C2SiTi (P3m1) by PET-OMat-S (machine-learned potential) -> Hill shear modulus 72.31 GPa, Hill-averaged Young's modulus 190.7 GPa, elastic constant C11 323.8 GPa, elastic constant C12 104.7 GPa, elastic constant C13 92.20 GPa, elastic constant C33 351.4 GPa
strontium hafnate (P63/mmc) by r²SCAN -> mh* (harmonic average over directions) 1.657 m₀
Ag3Cu3Sn2 (Pm), +1% uniaxial strain along [001] by GGA-PBE (remark: doubtful) -> strain energy 0.336 meV atom⁻¹
Rh5B4 (P63/mmc), +2% uniaxial strain along [11-20], other dimensions held by GGA-PBEsol -> mean nearest-neighbour distance 2.119 Å, min. Rh–1NN distance 2.070 Å, maximum distance from Rh to its first-shell neighbors 2.310 Å
EuZrS2F2 (P4mm) by SevenNet-0 (machine-learned potential) (remark: without LO-TO splitting) -> maximum zone-center phonon frequency (no LO-TO splitting) 348 cm^-1
F4LaRb (R-3m), +1.6% equibiaxial strain in (0001) by DFT-LDA -> calculated E_gap 6.57 eV
ordered Sn0.5Ge0.25Si0.25 (R3m) by GFN1-xTB (tight binding) -> V/N 27.9 Å3/atom
tetragonal BiOCl (P4/nmm), +2% uniaxial strain along [001] by DFT-LDA -> V/N 17.9 Å3/atom [measured: unstrained BiOCl (P4/nmm): volume 18.52 Å³/atom (diffraction)]